Simulation summary

According to PBE+D3(BJ), Ga incorporated on the Zn sublattice (site 2 of 2) in Zn5MgO6 (space group P31m, no. 157) (substitution level 1/15) has a calculated widest gap near the Fermi level of 1.018 eV and a calculated gap between filled and empty levels of 0.000 eV.

At the r2SCAN+D3(BJ)-ATM level, MgCdSSe (space group P3m1) shows a calculated widest gap near the Fermi level of 2.006 eV and a calculated gap between filled and empty levels of 2.006 eV.

At the DFT-PBE level, N incorporated on the O sublattice (2-fold site) in Pb2K2Si2O7 (space group P-3, no. 147) (substitution level 1/14) (remark: doubtful) shows a calculated widest gap near the Fermi level of 2.525 eV.

According to PBE0+D4, a neutral native N interstitial in willemite-II trisilicon tetranitride (periodic cell with 56 atoms) (remark: doubtful) has a calculated widest gap near the Fermi level of 3.065 eV. In the lab, undoped Si3N4 (amorphous) shows a band gap of 5.0 eV (stoichiometric).

According to AM05, a neutral Cu interstitial in NbTaLiNaO6 (space group C2, no. 5) (periodic cell with 30 atoms) has a calculated widest gap near the Fermi level of 2.125 eV and a calculated gap between filled and empty levels of 0.000 eV.

According to DFT-HSE06, Cs incorporated on the Rb sublattice (site 2 of 3) in CuRb3O2 (space group P2_1/c, no. 14) (substitution level 1/12) has a calculated widest gap near the Fermi level of 3.178 eV and a calculated gap between filled and empty levels of 3.178 eV.

At the DFT-PBE level, a substitutional Al dopant in diamond (carbon) (substitution level 1/54) shows a calculated widest gap near the Fermi level of 3.193 eV and a calculated gap between filled and empty levels of 0.000 eV. Experiment gives undoped C (diamond, Fd-3m) a band gap of 5.47 eV.

According to HSE06@PBE, a neutral H interstitial in AlBN2 (space group Pmc21) (64-atom cell) has a calculated widest gap near the Fermi level of 3.117 eV, a calculated gap between filled and empty levels of 1.954 eV, a net spin moment of the cell of 1 μB and a largest spin moment on one atom of 0.111 μB.

According to PBE0@PBE, H4AsF (space group P6_3mc, no. 186) has a calculated widest gap near the Fermi level of 6.735 eV and a calculated gap between filled and empty levels of 6.735 eV.

At the RPBE+D3 level, a neutral Ge vacancy (site 2 of 2) in GeSi2N4 (space group Pm) (42-atom cell) shows a calculated widest gap near the Fermi level of 3.064 eV and a calculated gap between filled and empty levels of 0.042 eV.

According to DFT-HSE06, ZnHgSSe (space group P3m1, no. 156) has a calculated widest gap near the Fermi level of 0.830 eV and a calculated gap between filled and empty levels of 0.830 eV.

According to PBE0@PBE, NaGeTaO5 (space group C2/c, no. 15) has a calculated widest gap near the Fermi level of 6.056 eV and a calculated gap between filled and empty levels of 6.056 eV.

According to DFT-PBE, a neutral Sc vacancy (site 1 of 2) in Sc4In3N7 (space group C2/m) (42-atom cell) has a calculated widest gap near the Fermi level of 0.922 eV and a calculated gap between filled and empty levels of 0.000 eV.

According to DFT (LDA), a neutral native N interstitial in GaAl3N4 (space group Pm-3m, no. 221) (periodic cell with 32 atoms) has a calculated widest gap near the Fermi level of 1.081 eV and a calculated gap between filled and empty levels of 0.000 eV. In experiments on Al0.75Ga0.25N (alloy, wurtzite, P63mc), the band gap is 5.25 eV (film, 300 K, deep-UV photoluminescence).

According to DFT-PBEsol, In substituting for Cd (next to 2 S and 2 Se) in Cd2Zn2S3Se (space group Pm) (12.5% In) has a calculated widest gap near the Fermi level of 0.762 eV and a calculated gap between filled and empty levels of 0.000 eV.

According to DFT-PBEsol, a neutral Ga vacancy (site 2 of 2) in InGa2Al2N5 (space group R3m) (30-atom cell) (remark: doubtful: the moment doesn't fit the electron count, so bands are partly filled on this k-mesh) has a calculated widest gap near the Fermi level of 0.963 eV and a calculated gap between filled and empty levels of 0.000 eV.